| Crystal | Symmetry | Case | measured | Method | Calculated smallest direct gap [eV] |
|---|---|---|---|---|---|
| InLu3S6 | R3 | - | - | r2SCANh | 3.155 |
| LuSr2AsO6 | C2/m | - | - | r2SCAN0 | 6.785 |
| AlGa2ScN4 | P2/m | using the ScIn2AlN4 cell parameters | - | TPSSh | 1.668 |
| Sn2SeS3 | R-3m | +2.4% (0001) biaxial strain, out-of-plane dimension fixed | - | r²SCAN | 1.064 |
| Na2In2S3Se | C2 | on the lattice of Ag2In2S3Se | unstrained NaInS1.5Se0.5 (alloy, R-3m): band gap 2.89 eV (optical reflectance) | r²SCAN | 2.631 |
| MgK2GeTe4 | I-42m | using the K2MgSnTe4 cell parameters | - | B3PW91 | 1.987 |
| Al3In2As3P2 | Imm2 | - | - | DD-r2SCANH+SOC | 2.050 |
| AlIn7P8 | R3m | - | - | HSE | 1.573 |
| InPOS3 | P1 | - | - | TASK | 3.603 |
| Zn2MgO3 | P-3m1 | - | Zn2MgO3 (alloy, P63mc): band gap 3.99 eV (film, optical transmission) | GGA-PBEsol | 1.899 |
| Ta2AlScO8 | Cmmm | - | - | RS-DDH | 4.267 |
| K3RbGe2As4 | Cm | - | - | HSE | 1.804 |
| Pb2Lu2O7 | Fd-3m | - | - | HLE17 | 1.528 |
| Li6NI3 | P-3m1 | - | - | DD-RSH-CAM | 3.720 |
| ZrBi2CaO6 | R3 | - | - | HSE | 4.424 |
| Zr2SiGeO8 | I-4m2 | +2% (110) biaxial strain, out-of-plane dimension fixed | - | HSE | 6.424 |